PbZn₂N₂ (space group P2/m, No. 10) by DFT (LDA) -> density of states N(E) averaged over approximately EF ± 0.2 eV 0.216 states/eV per atom
Cs₂Au₂I₃Cl₃ (space group Fmm2, No. 42), -3.6% strain applied along the [001] axis by PET-OMAD-S+D3(BJ) (machine-learned potential) -> energy difference ΔE with respect to the unstrained lattice 5.990 meV per atom, uniaxial tensile stress (negative in compression) -1.768 GPa
ZrWMo₂S₈ (space group Pmm2, No. 25), -1% strain applied along the [100] axis by optB88-vdW -> calculated electronic band gap 0.0 eV
TaNb₄P₅ (space group C2/m, No. 12) by optB88-vdW -> density of states N(E) averaged over approximately EF ± 0.2 eV 0.678 states/eV per atom
Zr₂Ni (space group I4/mcm, No. 140) by DFT-PBEsol -> lattice constant a 6.423 Å, unit-cell parameter c 5.144 Å, mass per unit volume 7.547 g/cm3, mean nearest-neighbour distance 2.675 Å [experiment: a = 6.483, c = 5.267 Å (CuAl2 (C16) type, 298 K), density 7.234 g/cm³ (single crystal, 293 K)]
YCrO₃ (space group Pnma, No. 62), (100) in-plane biaxial strain of -2% by DFT-PBEsol (remark: not the ground state) -> calculated electronic band gap 1.0 eV
Fe₅Co₄Pt (space group P4/mmm, No. 123) by DFT-r2SCAN -> density of states N(E) averaged over approximately EF ± 0.2 eV 0.416 states/eV per atom, electron spin polarization in an energy window around EF -40.52 %, maximum spin magnetic moment on a single atom 3.140 μ_B
AlTaO₄ (space group Pbcn, No. 60) by DFT-PBE -> V/N 10 Å3/atom [experiment: volume 10.06 Å³/atom (diffraction)]